DFT results

Au3F8 (P21/c)
functional: r2SCAN+rVV10
remark: the magnetic order is undecided
largest atomic magnetic moment: 0.57 Bohr magnetons
magnetisation μ0M: 0.08 T
energy of the lowest non-ferromagnetic order relative to the ferromagnetic state: 0.0 meV per magnetic atom

monoclinic MoV7Bi8O32 (C2)
functional: r2SCAN meta-GGA
largest atomic magnetic moment: 0.39 Bohr magnetons
magnetisation μ0M: 0.00 T
energy of the lowest non-ferromagnetic order relative to the ferromagnetic state: -11 meV per magnetic atom

Ca2FeTeO6 (P21/c)
functional: r2SCAN+U
largest atomic magnetic moment: 3.43 Bohr magnetons
magnetisation μ0M: 0.00 T
energy of the lowest non-ferromagnetic order relative to the ferromagnetic state: -10 meV per magnetic atom

orthorhombic V72Ge23AsN24 (Fmm2)
functional: r2SCAN meta-GGA
remark: the magnetic order is undecided
largest atomic magnetic moment: 0.64 Bohr magnetons
magnetisation μ0M: 0.01 T
absolute spin polarisation at the Fermi level: 0.00 %

tetragonal CoSb2O4 (P4_2/mbc)
functional: r2SCAN+U
largest atomic magnetic moment: 2.61 Bohr magnetons
magnetisation μ0M: 0.00 T
energy of the lowest non-ferromagnetic order relative to the ferromagnetic state: -5 meV per magnetic atom
experimental value: ordered moment 3.73 μB (for Co, neutron powder diffraction)

triclinic MnPb8Ge7F48 (P-1)
functional: PBE0
remark: the magnetic order is undecided
largest atomic magnetic moment: 2.51 Bohr magnetons
magnetisation μ0M: 0.03 T

tetragonal CrCd7Cu16O32 (I-4)
functional: r2SCAN+U
remark: the magnetic order is undecided
largest atomic magnetic moment: 2.48 Bohr magnetons
magnetisation μ0M: 0.07 T
absolute spin polarisation at the Fermi level: 44 %
energy of the lowest non-ferromagnetic order relative to the ferromagnetic state: -6 meV per magnetic atom

triclinic ScMn8Y7Te8O48 (P-1)
functional: r2SCAN+U
remark: the magnetic order is undecided
largest atomic magnetic moment: 3.36 Bohr magnetons
magnetisation μ0M: 0.00 T
energy of the lowest non-ferromagnetic order relative to the ferromagnetic state: -1 meV per magnetic atom

La4SiO2 (I4/mmm)
functional: r2SCAN meta-GGA
largest atomic magnetic moment: 0.11 Bohr magnetons
magnetisation μ0M: 0.00 T
absolute spin polarisation at the Fermi level: 0.00 %
energy of the lowest non-ferromagnetic order relative to the ferromagnetic state: -11 meV per magnetic atom

orthorhombic Eu3Ge5 (Cmcm)
functional: r2SCAN meta-GGA
remark: the magnetic order is undecided
largest atomic magnetic moment: 6.77 Bohr magnetons
magnetisation μ0M: 0.43 T
absolute spin polarisation at the Fermi level: 9 %
energy of the lowest non-ferromagnetic order relative to the ferromagnetic state: -2 meV per magnetic atom

tetragonal V5Cs2O13 (I4mm)
functional: r2SCAN+U+rVV10
largest atomic magnetic moment: 0.60 Bohr magnetons
magnetisation μ0M: 0.00 T
energy of the lowest non-ferromagnetic order relative to the ferromagnetic state: -6 meV per magnetic atom

Ca24Co5ScO36 (P-3)
functional: r2SCAN+U
remark: the magnetic order is undecided
largest atomic magnetic moment: 1.09 Bohr magnetons
magnetisation μ0M: 0.09 T
absolute spin polarisation at the Fermi level: 92 %
energy of the lowest non-ferromagnetic order relative to the ferromagnetic state: 2 meV per magnetic atom

ScZr2In (P4/mmm)
functional: r2SCAN meta-GGA
largest atomic magnetic moment: 0.40 Bohr magnetons
magnetisation μ0M: 0.00 T
absolute spin polarisation at the Fermi level: 0.00 %
energy of the lowest non-ferromagnetic order relative to the ferromagnetic state: -10 meV per magnetic atom

tetragonal PtFe7N2 (P4/mmm)
functional: r2SCAN meta-GGA
largest atomic magnetic moment: 3.07 Bohr magnetons
magnetisation μ0M: 2.05 T
absolute spin polarisation at the Fermi level: 55 %
energy of the lowest non-ferromagnetic order relative to the ferromagnetic state: 29 meV per magnetic atom

Ti6Co7Al16 (Fm-3m)
functional: r2SCAN meta-GGA
largest atomic magnetic moment: 0.32 Bohr magnetons
magnetisation μ0M: 0.11 T
absolute spin polarisation at the Fermi level: 51 %

tetragonal FeCoBi2O6 (P4mm)
functional: r2SCAN meta-GGA
largest atomic magnetic moment: 3.58 Bohr magnetons
magnetisation μ0M: 0.00 T
energy of the lowest non-ferromagnetic order relative to the ferromagnetic state: -198 meV per magnetic atom